Computed values

C14 Laves phase Fe2Ti
functional: DFT (r2SCAN)
G: 86.8 GPa
Young's modulus (Y): 217 GPa
Poisson's ratio: 0.25
ρ_calc: 6.64 g cm⁻³
bulk modulus: 146 GPa
Ranganathan–Ostoja-Starzewski anisotropy index: 0.14
measured: bulk modulus = 193 GPa (powder, energy-dispersive XRD in diamond anvil cell)

Mn2O9RhSr3 (P-3m1, #164)
functional: r2SCAN+U
G: 106 GPa
Young's modulus (Y): 261 GPa
Poisson's ratio: 0.23
ρ_calc: 5.98 g cm⁻³
bulk modulus: 160 GPa
Ranganathan–Ostoja-Starzewski anisotropy index: 0.00

IrNiSe4 (C2/m, #12)
functional: r2SCAN+rVV10
G: 31.9 GPa
Young's modulus (Y): 82.5 GPa
Poisson's ratio: 0.29
ρ_calc: 8.22 g cm⁻³
bulk modulus: 57.4 GPa
Ranganathan–Ostoja-Starzewski anisotropy index: 2.2

Zr2AgZn2 (P4/mbm)
functional: DFT (r2SCAN)
G: 52.4 GPa
Young's modulus (Y): 137 GPa
Poisson's ratio: 0.30
ρ_calc: 7.63 g cm⁻³
bulk modulus: 115 GPa
Ranganathan–Ostoja-Starzewski anisotropy index: 1.7